First-principles data

formula	symmetry	case	functional	result	observed
MoReS₈W₂	P-6m2, #187	-	PBE+D3(BJ)	cell parameter a 3.149 angstrom; unit cell dimension c 24.08 angstrom; ρ 7.277 g/cm³; average nearest-neighbour interatomic distance 2.403 angstrom	-
Li4CaMgSi2	R3m	+2% biaxial strain in the (0001) plane	PBEsol	cell parameter a 4.578 angstrom; unit cell dimension c 23.44 angstrom; ρ 1.736 g/cm³; average nearest-neighbour interatomic distance 2.747 angstrom; shortest bond length from Ca to its first coordination sphere 2.868 angstrom; longest Ca–X distance (X = first-shell neighbor) 3.299 angstrom	-
ordered In₀.₅Ga₀.₅Se	R3m, #160	+2% biaxial strain in the (0001) plane	PBE+D3(BJ)	cell parameter a 3.974 angstrom; unit cell dimension c 24.02 angstrom; ρ 5.193 g/cm³; average nearest-neighbour interatomic distance 2.588 angstrom; shortest bond length from Se to its first coordination sphere 2.540 angstrom; longest Se–X distance (X = first-shell neighbor) 2.647 angstrom	-
wurtzite Si₀.₅Ge₀.₅	-	-0.8% biaxial strain in the (0001) plane	PBEsol	cell parameter a 3.869 angstrom; unit cell dimension c 6.456 angstrom; ρ 3.997 g/cm³; average nearest-neighbour interatomic distance 2.380 angstrom; shortest bond length from Ge to its first coordination sphere 2.380 angstrom; longest Ge–X distance (X = first-shell neighbor) 2.406 angstrom	-
AgLiO₆Ta₂	R3, #146	-	PBEsol	cell parameter a 5.344 angstrom; unit cell dimension c 13.85 angstrom; ρ 8.326 g/cm³; average nearest-neighbour interatomic distance 1.998 angstrom	-
CrCu₂F₄O	Cmcm, #63	-	PBE+U	cell parameter a 4.070 angstrom; unit-cell edge length b 10.54 angstrom; unit cell dimension c 9.889 angstrom	-
In₂O₆SiZn	R-3, #148	+3% biaxial strain in the (0001) plane	PBE	cell parameter a 5.495 angstrom; unit cell dimension c 13.00 angstrom; ρ 6.142 g/cm³; average nearest-neighbour interatomic distance 1.942 angstrom; shortest bond length from In to its first coordination sphere 2.152 angstrom; longest In–X distance (X = first-shell neighbor) 2.152 angstrom	-
scheelite-type O₄VY	I4₁/a, #88	-	PBEsol	cell parameter a 5.009 angstrom; unit cell dimension c 11.13 angstrom; ρ 4.850 g/cm³; average nearest-neighbour interatomic distance 1.828 angstrom	a = 5.04, c = 11.24 Å (powder, X-ray diffraction); O4VY (I41/amd): density = 4.22 g/cm³ (298 K)
HfLa₂O₆Pb	R-3, #148	-	PBE	cell parameter a 6.206 angstrom; unit cell dimension c 14.90 angstrom; ρ 7.615 g/cm³; average nearest-neighbour interatomic distance 2.200 angstrom; shortest bond length from O to its first coordination sphere 2.102 angstrom; longest O–X distance (X = first-shell neighbor) 2.102 angstrom	-
MgO₆Pb₂Te	Fm-3m, #225	-	PBE	cell parameter a 8.073 angstrom; ρ 8.361 g/cm³; average nearest-neighbour interatomic distance 2.142 angstrom; shortest bond length from Pb to its first coordination sphere 2.855 angstrom; longest Pb–X distance (X = first-shell neighbor) 2.855 angstrom	a = 7.984 Å (cubic)
stannite Cu₂GeHgS₄	I-42m, #121	+0.75% biaxial strain in the (001) plane	r2SCAN	cell parameter a 5.548 angstrom; unit cell dimension c 10.39 angstrom; ρ 5.489 g/cm³; average nearest-neighbour interatomic distance 2.308 angstrom; shortest bond length from Hg to its first coordination sphere 2.576 angstrom; longest Hg–X distance (X = first-shell neighbor) 2.576 angstrom	unstrained Cu2GeHgS4 (stannite, I-42m): a = 5.487, c = 10.543 Å (300 K), density = 5.53 g/cm³ (300 K, X-ray)
MoReS₂Te₂	Imm2, #44	-	PBE	cell parameter a 7.066 angstrom; unit-cell edge length b 7.366 angstrom; unit cell dimension c 10.33 angstrom; ρ 7.433 g/cm³; average nearest-neighbour interatomic distance 2.505 angstrom; shortest bond length from S to its first coordination sphere 2.352 angstrom	-
AsGa₂InP₂	P3m1, #156	at 6 GPa	r2SCAN	cell parameter a 3.905 angstrom; unit cell dimension c 9.690 angstrom; ρ 5.076 g/cm³; average nearest-neighbour interatomic distance 2.372 angstrom	-
O₃PbZr	Amm2, #38	-3% biaxial strain in the (100) plane	PBEsol	cell parameter a 4.202 angstrom; unit-cell edge length b 5.685 angstrom; unit cell dimension c 5.817 angstrom; ρ 8.279 g/cm³; average nearest-neighbour interatomic distance 2.085 angstrom; shortest bond length from Pb to its first coordination sphere 2.365 angstrom	O3PbZr (Amm2): a = 4.134, b = 5.89, c = 5.897 Å (diffraction, on the paper's own axes); unstrained O3PbZr (Pbam): density = 8.3 g/cm³
PdSeTe	P3m1, #156	-	rev-vdW-DF2	cell parameter a 3.931 angstrom; unit cell dimension c 4.967 angstrom; ρ 7.818 g/cm³; average nearest-neighbour interatomic distance 2.627 angstrom	-
VNbO4	Cmmm	+0.8% biaxial strain in the (001) plane	PBEsol	cell parameter a 6.621 angstrom; unit-cell edge length b 6.714 angstrom; unit cell dimension c 2.933 angstrom; ρ 5.295 g/cm³; average nearest-neighbour interatomic distance 1.978 angstrom; shortest bond length from Nb to its first coordination sphere 2.006 angstrom	-
PtRhW₆	P4/mmm, #123	+1% biaxial strain in the (001) plane	r2SCAN	cell parameter a 4.000 angstrom; unit cell dimension c 7.815 angstrom; ρ 18.61 g/cm³; average nearest-neighbour interatomic distance 2.790 angstrom; shortest bond length from W to its first coordination sphere 2.784 angstrom; longest W–X distance (X = first-shell neighbor) 2.828 angstrom	-
AuCuS₄V₂	P-6m2, #187	-	PBE	cell parameter a 3.214 angstrom; unit cell dimension c 14.90 angstrom; ρ 6.109 g/cm³; average nearest-neighbour interatomic distance 2.287 angstrom	-
ordered Hf₀.₇₅Ti₀.₂₅O₂	P-43m, #215	-	PBE	cell parameter a 5.069 angstrom; ρ 9.067 g/cm³; average nearest-neighbour interatomic distance 2.004 angstrom	-
ordered Sn₀.₅Si₀.₅O₂	P2₁, #4	-	PBEsol	cell parameter a 5.255 angstrom; unit-cell edge length b 8.854 angstrom; unit cell dimension c 5.291 angstrom; ρ 3.246 g/cm³; average nearest-neighbour interatomic distance 1.677 angstrom; ∠(a, c) of the conventional cell 118.9 °	-
Bi2SbSe3	P3m1	-1% biaxial strain in the (0001) plane	PBE+D3(BJ)	cell parameter a 4.140 angstrom; unit cell dimension c 22.72 angstrom; ρ 7.649 g/cm³; average nearest-neighbour interatomic distance 2.901 angstrom; shortest bond length from Bi to its first coordination sphere 2.863 angstrom; longest Bi–X distance (X = first-shell neighbor) 3.063 angstrom	-
K₂NbO₆Ta	P4/mmm, #123	at 10 GPa	PBE	cell parameter a 3.962 angstrom; unit cell dimension c 7.923 angstrom; ρ 5.983 g/cm³; average nearest-neighbour interatomic distance 2.142 angstrom; shortest bond length from K to its first coordination sphere 2.794 angstrom; longest K–X distance (X = first-shell neighbor) 2.809 angstrom	-
HfTiSi2	Pmc21	+2.4% uniaxial strain along [100]	PBEsol	cell parameter a 3.785 angstrom; unit-cell edge length b 5.093 angstrom; unit cell dimension c 6.612 angstrom; ρ 7.362 g/cm³; average nearest-neighbour interatomic distance 2.540 angstrom; shortest bond length from Hf to its first coordination sphere 2.614 angstrom	-
Se₂V	P-3m1, #164	-	PBE+D3(BJ)	cell parameter a 3.295 angstrom; unit cell dimension c 5.986 angstrom; ρ 6.163 g/cm³; average nearest-neighbour interatomic distance 2.469 angstrom	a = 3.353, c = 6.101 Å (CdI2 type)